Computed values

| Formula | Symmetry | Case | Functional | Remark | Computed minimum vertical band gap [eV] | lab value |
|---|---|---|---|---|---|---|
| Sn<sub>5</sub>STe<sub>4</sub> | C2/m | - | HSE | doubtful: the gap is so narrow that the bands may be crossed or inverted | 0.180 | - |
| RbZnCO<sub>3</sub>F | P-6m2 | - | HSE06@PBE | - | 2.762 | - |
| In<sub>3</sub>Al<sub>2</sub>Sb<sub>2</sub>As<sub>3</sub> | Imm2 | +1% (010) biaxial strain | r²SCAN | - | 0.358 | - |
| CdPb4Se5 | I4/mmm | - | DD-PBE0 | - | 0.837 | - |
| C<sub>7</sub>H<sub>6</sub>N<sub>4</sub>S | P-1 | - | DD-RSH-CAM | - | 4.432 | - |
| InGaS3 | Cmc21 | +2.4% biaxial strain in the (010) plane, other dimensions held | HSE06+D3(BJ) | - | 2.579 | unstrained InGaS3 (P61): band gap = 2.73 eV (imaging spectroscopic ellipsometry) |
| CaB<sub>2</sub>Se<sub>4</sub> | Cccm | lattice parameters set to CaB<sub>2</sub>S<sub>4</sub> values | DSH | - | 2.224 | - |
| C<sub>6</sub>H<sub>11</sub>NO<sub>2</sub> | Pna2<sub>1</sub> | pressurized to 6 GPa | HSE06+D3 | - | 6.392 | - |